Computed values

Al$_{3}$In$_{3}$N$_{4}$P$_{2}$ in P3m1; r²SCAN+D3(BJ); DOS within ~0.4 eV of E$_{F}$: 0.191 states/eV per atom
TaNbVN3 in P3m1; revPBE; DOS within ~0.4 eV of E$_{F}$: 0.141 states/eV per atom
C$_{9}$Si$_{3}$Sn$_{4}$ in P3m1, +1.6% equibiaxial strain in (0001); r²SCAN+SOC; DOS within ~0.4 eV of E$_{F}$: 0.146 states/eV per atom
β-Ag$_{2}$Te in P2$_{1}$/c, shear strain of +4.5% between the [010] and [100] directions; r2SCAN meta-GGA (remark: doubtful); DOS within ~0.4 eV of E$_{F}$: 0.041 states/eV per atom
Ni$_{2}$O$_{4}$Zn in Fd$\bar{3}$m, FM ordering; DFT (PBEsol); DOS within ~0.4 eV of E$_{F}$: 0.537 states/eV per atom; degree of spin polarisation around E$_{F}$: 81.11 %; largest local spin magnetic moment μ$_{spin}$: 0.748 μB
Co$_{7}$Fe$_{8}$Ni in P4/mmm, pressurized to 3 GPa; LDA (VWN); DOS within ~0.4 eV of E$_{F}$: 0.937 states/eV per atom; degree of spin polarisation around E$_{F}$: -58.25 %; largest local spin magnetic moment μ$_{spin}$: 2.731 μB
HfGe2NbO8 in Pmm2; r²SCAN+rVV10 (remark: doubtful); DOS within ~0.4 eV of E$_{F}$: 0.202 states/eV per atom
CoPdSi4 in I41/amd; PW91; DOS within ~0.4 eV of E$_{F}$: 0.215 states/eV per atom
Fe$_{2}$GeO$_{4}$ in Fd$\bar{3}$m, pressurized to 12 GPa; DFT (PBEsol); DOS within ~0.4 eV of E$_{F}$: 0.433 states/eV per atom; degree of spin polarisation around E$_{F}$: -98.86 %; largest local spin magnetic moment μ$_{spin}$: 3.678 μB [experiment: Fe2GeO4 (Fd-3m): ordered moment = 3 μB (for Fe, give or take 0.1, in a non-coplanar order with six propagation vectors, by neutron diffraction, on a single crystal)]
HfNb$_{2}$O$_{8}$V in Cmmm, +0.8% axial strain in the [001] direction; DFT (PBEsol) (remark: doubtful: the average over energy may be far from the value at the Fermi level itself, and can even change the other way); DOS within ~0.4 eV of E$_{F}$: 0.406 states/eV per atom
TaWMo2Se8 in Cm, +1.5% uniaxial strain along [010]; DFT-LDA (remark: doubtful); DOS within ~0.4 eV of E$_{F}$: 0.266 states/eV per atom
Hf3O8 in Cmmm; PW91 (remark: doubtful); DOS within ~0.4 eV of E$_{F}$: 1.143 states/eV per atom
CuSn$_{3}$Zr$_{5}$ in P6$_{3}$/mcm, -1.5% axial strain in the [0001] direction; r2SCAN meta-GGA; DOS within ~0.4 eV of E$_{F}$: 0.726 states/eV per atom; strain energy: 3.084 meV atom⁻¹; σ$_{uniaxial}$ (tensile > 0): -3.060 GPa
Ti3B2Si in P63/mmc, +1.6% biaxial strain in the (0001) plane; DFT (PBE); DOS within ~0.4 eV of E$_{F}$: 0.612 states/eV per atom; strain energy: 3.946 meV atom⁻¹; direction-averaged in-plane stress σ$_{ip}$ (positive for tension): 3.351 GPa
NbO$_{8}$Ru$_{3}$ in R$\bar{3}$, -1.2% axial strain in the [1$\bar{1}$00] direction; DFT (PBEsol); DOS within ~0.4 eV of E$_{F}$: 0.669 states/eV per atom
La2C3 in I-43d; SCAN; DOS within ~0.4 eV of E$_{F}$: 0.594 states/eV per atom
Ag$_{17}$La$_{2}$ in R$\bar{3}$m; DFT (PBEsol); DOS within ~0.4 eV of E$_{F}$: 0.467 states/eV per atom; Voigt–Reuss–Hill shear modulus: 28.12 GPa; modulus of elasticity (Hill average): 77.13 GPa; C$_{11}$: 143.3 GPa; C$_{12}$: 83.46 GPa; C$_{13}$: 71.69 GPa
xifengite (Fe$_{5}$Si$_{3}$); DFT-LDA; DOS within ~0.4 eV of E$_{F}$: 0.844 states/eV per atom; degree of spin polarisation around E$_{F}$: -47.05 %; largest local spin magnetic moment μ$_{spin}$: 1.854 μB [experiment: ordered moment = 1.05 μB (D8_8 (Mn5Si3 type), for Fe, 0 K, 4d site)]
Ag$_{5}$F$_{6}$Li in P$\bar{3}$m1, -3% equibiaxial strain in (0001); DFT (PBE); DOS within ~0.4 eV of E$_{F}$: 0.069 states/eV per atom; strain energy: 5.568 meV atom⁻¹; direction-averaged in-plane stress σ$_{ip}$ (positive for tension): -1.969 GPa
WMoN2 in Cc; optB88-vdW; DOS within ~0.4 eV of E$_{F}$: 0.349 states/eV per atom
CoNi$_{3}$Si$_{8}$ in Cmmm, +1% equibiaxial strain in (001); DFT-LDA; DOS within ~0.4 eV of E$_{F}$: 0.208 states/eV per atom
O$_{8}$VWZr$_{2}$ in Cmmm, (001) in-plane biaxial strain of -1.5%, no out-of-plane cell relaxation; DFT (PBEsol); DOS within ~0.4 eV of E$_{F}$: 0.459 states/eV per atom; degree of spin polarisation around E$_{F}$: 73.90 %; largest local spin magnetic moment μ$_{spin}$: 1.573 μB; strain energy: 6.808 meV atom⁻¹; direction-averaged in-plane stress σ$_{ip}$ (positive for tension): -6.087 GPa
Pt3Al7 in Im-3m, -2% biaxial strain in the (110) plane; DFT-LDA; DOS within ~0.4 eV of E$_{F}$: 0.253 states/eV per atom; direction-averaged in-plane stress σ$_{ip}$ (positive for tension): -4.501 GPa
BNi$_{3}$ in Pnma, -2.4% axial strain in the [010] direction; SCAN; DOS within ~0.4 eV of E$_{F}$: 0.850 states/eV per atom